Simulation summary

We ran PBE0-1/3 on a neutral silicon antisite on the iron site in trigonal Fe3Ca3Si2SbO14 (space group No. 150) (simulation box of 46 atoms) (remark: not the ground state) and found that its calculated maximum gap around the Fermi energy is 3.716 eV, its calculated gap between the highest occupied and lowest unoccupied levels is 1.140 eV, its M_tot per cell is 24 μB and its maximum atom-resolved spin moment is 4.075 μB. When a neutral Al-on-As antisite (next to 2 Al and 2 In) in InAl2As3 (space group Cmc21) (36-atom cell) is calculated with HSE06 hybrid DFT, the calculated maximum gap around the Fermi energy is 1.021 eV and the calculated gap between the highest occupied and lowest unoccupied levels is 0.000 eV. When a neutral vacant indium site in trigonal InSrP (space group No. 156) (simulation box of 27 atoms) is calculated with HSE06 hybrid DFT, the calculated maximum gap around the Fermi energy is 1.011 eV and the calculated gap between the highest occupied and lowest unoccupied levels is 0.000 eV. We ran DFT (PBEsol) on an aluminum atom occupying a phosphorus lattice site in orthorhombic silver thiophosphate (space group No. 31) (1 out of 4) and found that its calculated maximum gap around the Fermi energy is 1.046 eV and its calculated gap between the highest occupied and lowest unoccupied levels is 0.000 eV. Experimentally, undoped Ag3PS4 (Pmn21) has an optical gap of 2.43 eV (at room temperature, by diffuse reflectance).